DFT results

When RbInBiH in P3m1 (on the lattice of RbGaBiH) is calculated with DFT (r2SCAN), the compression modulus is 34 GPa. We ran r²SCAN+rVV10 on monoclinic PtTaNbTe6 in Cm, No. 8 (-1.5% biaxial strain parallel to (001)) and found that its volume per atom is 26.7 A^3/atom. We ran DFT (LDA) on trigonal KCdCrBr6 in P312, No. 149 (-0.5% biaxial strain parallel to (0001)) and found that its magnetization M is 0.33 μ_B/atom. We ran SevenNet-l3i5+D3(BJ) (machine-learned potential) on CuH in P63mc (+2.4% biaxial strain in the (0001) plane) and found that its volume per atom is 7.7 A^3/atom. In the lab, unstrained CuH (P63mc) shows a volume of 8.36 Å³/atom (diffraction). We ran HSE06@PBE on a nanosheet of Hg6TeS3Se2 and found that its theoretical bandgap is 0.94 eV. We ran rev-vdW-DF2 on trigonal GeBi2Sb2Te7 in P-3m1, No. 164 (remark: without LO-TO splitting) and found that its maximum zone-center phonon frequency (no LO-TO splitting) is 163 cm^-1. We ran hybrid DFT (HSE06) on tetragonal CoNiAs in P4/nmm, No. 129 (remark: doubtful: it includes the strain energy of another functional's geometry) and found that its formation energy is -0.11 eV per atom. When rhombohedral VIn3O6 in R3, No. 146 (alternating spin-up and spin-down (0001) planes) is calculated with DFT (r2SCAN), the maximum site-projected spin moment is 1.801 Bohr magnetons. When K2NiF4-type Ba2ZrO4 is calculated with DSH, the theoretical direct band gap is 6.079 eV. When tetragonal SiSe2 (silicon diselenide) in I-42d, No. 122 (at a pressure of 6 GPa) is calculated with DFT (r2SCAN), the conduction-band effective mass is 0.37 m₀. We ran HSE06+D3 on triclinic C2H6N10O2 in P-1, No. 2 and found that its volume per atom is 9.0 A^3/atom. Experimentally, C2H6N10O2 (P-1) has a volume of 8.73 Å³/atom (153 K, diffraction). When rhombohedral CaAu4In2Sn in R-3m, No. 166 is calculated with DFT-PBEsol, the volume per atom is 20.8 A^3/atom. We ran hybrid DFT (HSE06) on YScSe2O6F2 in Pm (-0.8% biaxial strain in the (010) plane) and found that its theoretical bandgap is 5.14 eV. We ran DFT-PBEsol on trigonal RhCu5 in P-3m1, No. 164 and found that its formation energy is 0.03 eV per atom. When rhombohedral ordered Rb0.75K0.25InBiH in R3m, No. 160 is calculated with PET-OMAD-S (machine-learned potential), the volume per atom is 30.9 A^3/atom. When rhombohedral SrZrO3 (SZO) in R3c, No. 161 is calculated with HSE06+BSE, the electron–hole binding energy of the lowest direct excitonic state is 0.591 eV and the n_BSE(589 nm) is 2.115. When monoclinic ordered NbSe0.5S0.5 in Cm, No. 8 is calculated with DFT-PBEsol, the volume per atom is 16.3 A^3/atom. We ran DFT-PBEsol on orthorhombic ordered Ba0.5Sr0.5RuO3 in Imm2, No. 44 (+1.5% axial strain in the [001] direction) and found that its magnetization M is 0.34 μ_B/atom. We ran DFT-PBEsol on trigonal MgZn2F6 in P-31m, No. 162 and found that its a-axis lattice constant is 5.108 Å, its lattice constant c is 4.454 Å, its mass density is 4.440 g cm⁻³ and its mean NN distance is 2.027 Å. When tetragonal Pt4Pd4Ga in I4/mmm, No. 139 (using the Pt4Ni4Ga cell parameters) is calculated with PBEsol+DMFT, the max. long-lived d moment (PM state) is 0.050 Bohr magnetons, the maximum short-time (τ = 0) d-shell moment is 0.766 Bohr magnetons and the quasiparticle mass enhancement is 1.041. We ran optB86b-vdW on rhombohedral MgLa2CoO6 in R-3, No. 148 (+0.8% axial strain in the [0001] direction) and found that its magnetization M is 0.10 μ_B/atom. We ran GLLB-SC on hexagonal ordered Ge1.5Si1.5N4 in P-6, No. 174 and found that its theoretical direct band gap is 5.181 eV. We ran hybrid DFT (HSE06) on trigonal Ge4SiC in P3m1, No. 156 (-3% biaxial (0001) strain at constant perpendicular cell length) and found that its N(E) within ~0.2 eV of EF is 0.112 states/eV per atom. When tetragonal HfTiCoIn in P4mm, No. 99 (-1% axial strain in the [110] direction) is calculated with SOGGA, the magnetization M is 0.23 μ_B/atom. We ran revTPSS on rhombohedral ordered Ge1.5Si0.5C3 in R3m, No. 160 (remark: doubtful: it includes the strain energy of another functional's geometry) and found that its formation energy is 0.77 eV per atom. We ran rigid-ion Morse (force field) on rhombohedral NiZrO3 in R-3, No. 148 and found that its lowest zone-centre optic mode frequency (negative when imaginary) is 152.5 cm^-1. When monoclinic TaTiSi4 in P2/c, No. 13 (+1.5% biaxial (100) strain at constant perpendicular cell length) is calculated with hybrid DFT (HSE06), the theoretical bandgap is 0.00 eV. When orthorhombic ordered La2Y2Sn0.5Ge1.5S in Amm2, No. 38 is calculated with DFT (r2SCAN), the formation energy is -1.12 eV per atom. We ran HSE12s on MnVSe3 in P21/m (+0.75% biaxial strain in the (001) plane) and found that its theoretical bandgap is 0.00 eV. When rhombohedral Ba2TlNbO6 in R-3, No. 148 is calculated with MACE-MPA-0 (machine-learned potential), the volume per atom is 15.7 A^3/atom. When tetragonal BaV4O6 in P4/mmm, No. 123 is calculated with SevenNet-l3i5 (machine-learned potential) (remark: without LO-TO splitting), the maximum zone-center phonon frequency (no LO-TO splitting) is 561 cm^-1. When tetragonal Ga2Al2NAs3 in P-4m2, No. 115 is calculated with r²SCAN50, the volume per atom is 18.8 A^3/atom.